Formula  Space group  Theory  Result  measured
cubic Cu3Gd3Sb4  I-43d  r2SCAN+rVV10  formation energy -0.8 eV/atom  -
orthorhombic IrTa3B4  Pmmm  DFT-PBE  mean atomic volume 11 Å^3/atom  -
FeSb  Cmcm  DFT-r2SCAN  mean atomic volume 18 Å^3/atom  -
tetragonal Sn3PbO4  P4/nmm  DFT-r2SCAN  mean atomic volume 19 Å^3/atom  -
orthorhombic Be2Ni2CoTm  Cmmm  DFT-PBE  shear modulus 82 GPa; Young's modulus (Y) 207 GPa  -
tetragonal CoNiCa2N2  P42/mnm  DFT-r2SCAN  volumetric mass density 4.25 g/cm³; energy relative to competing phases 9 meV/atom; cohesive energy (E_coh) 4.58 eV/atom; N(E_F) 0.23 per eV per atom  -
Fe2V4O13  P2/m  r2SCAN+U  mean atomic volume 19 Å^3/atom  Fe2V4O13 (P21/c): volume 14.63 Å³/atom (153 K, diffraction)
cubic cobaltous chromate  F-43m  r2SCAN+U  net magnetic moment μ 0.5 Bohr magnetons per atom  -
rhombohedral B6S  R-3m  DFT-r2SCAN  volumetric mass density 2.59 g/cm³; cohesive energy (E_coh) 6.01 eV/atom  -
trigonal TlFeS2O8  P-3  DFT-r2SCAN  formation energy -1.5 eV/atom  -
trigonal sodium borofluoride  P3121  DFT-PBE  formation energy -2.9 eV/atom  NaBF4 (Cmcm): formation enthalpy -1774 kJ/mol, or -3.064 eV/atom (single crystal, 298 K)
orthorhombic rubidium triiodoplumbate  Pnma  r2SCAN+rVV10  net magnetic moment μ 0.0 Bohr magnetons per atom  -
orthorhombic PbCs2As2  Ibam  DFT-HSE06  calculated min. direct gap 1.50 eV  -
trigonal cesium nonachlorodibismuthate  P-3m1  DFT-HSE06  calculated min. direct gap 3.84 eV  Cs3Bi2Cl9 (Pnma): smallest direct gap 4.42 eV (295 K, continuum onset)
monoclinic strontium zinc tungstate  C2/m  DD-r2SCANH with spin-orbit coupling  calculated E_g 5.4 eV  -
ZrPtH  P4/nmm  DFT-r2SCAN  net magnetic moment μ 0.0 Bohr magnetons per atom  -
monoclinic Sb2O2S  Cc  r2SCAN+rVV10  net magnetic moment μ 0.0 Bohr magnetons per atom  -
triclinic Cs3NiO6  P-1  r2SCAN+U  calculated E_g 0.7 eV  -
EuBr2  P42/mnm  DFT-r2SCAN  net magnetic moment μ 2.3 Bohr magnetons per atom  -
tetragonal NbTiHf2Ge2  P42/mmc  DFT-r2SCAN  mean atomic volume 18 Å^3/atom  -
orthorhombic nickel monogermanide  Pnma  DFT-r2SCAN  volumetric mass density 8.21 g/cm³; energy relative to competing phases -38 meV/atom; cohesive energy (E_coh) 4.53 eV/atom; N(E_F) 0.28 per eV per atom  -
rhombohedral Al2Cr4VC3  R-3m  DFT-r2SCAN  mean atomic volume 11 Å^3/atom  -
cubic CdCu4Zr  F-43m  DFT-PBE  formation energy -0.2 eV/atom  -
tetragonal Cs2HBr  P4/mmm  r2SCAN+rVV10  mean atomic volume 33 Å^3/atom  -